First-principles data

half-Heusler TiNiSn in F-43m / HSE06+D3 / volume per atom 16 Å³/atom; vs observed: volume 17.44 Å³/atom (diffraction)
witherite (BaCO3) in Pnma, geometry optimized with r2SCAN / diffusion Monte Carlo / cohesion energy 5.97 eV/atom
AlB2-type UB2 / SCAN / magnetic moment per atom 0.0 Bohr magnetons per atom
L12 YPt3 in Pm-3m / PBE / lattice constant a 4.123 angstrom; vs observed: a = 4.075 Å (ordered Cu3Au type)
KAg2SbS3 in P-1 / r²SCAN+rVV10 / volume per atom 24 Å³/atom; vs observed: volume 24.70 Å³/atom (293 K, diffraction)
NaB15 in Imma / vdW-DF-cx / formation energy from the elements -0.1 eV/atom
alpha-B6O / r²SCAN+D3 / aggregate shear modulus 222 GPa / isotropic Young's modulus 508 GPa / isotropic Poisson's ratio 0.147 / second-order elastic constant C11 623 GPa / second-order elastic constant C12 129 GPa / second-order elastic constant C13 48.7 GPa; vs observed: shear modulus 204 GPa (isotropic average), Young's modulus 470 GPa (ceramic, 298 K, with <1% boron, extrapolated to zero porosity)
Be2C in Fm-3m / PBE0 / lattice constant a 4.306 angstrom; vs observed: a = 4.342 Å (fluorite type)
β-Cs2SO4 / B3LYP / lattice constant a 8.456 angstrom / lattice constant b 6.389 angstrom / lattice constant c 11.251 angstrom; vs observed: a = 6.26 Å (oP28, on the paper's own axes)
cubic vacancy-ordered double perovskite Rb2TeI6 / revPBE+D3 / volume per atom 43 Å³/atom
CdI2-type MgI2 / revPBE (remark: it relaxed far from the starting structure) / formation energy from the elements -1.1 eV/atom; vs observed: formation enthalpy -86 kcal/mol, or -1.24 eV/atom (298 K)
rock-salt LuN / AM05 / calculated band gap Eg 0.0 eV; vs observed: band gap 1.6 eV (rock-salt)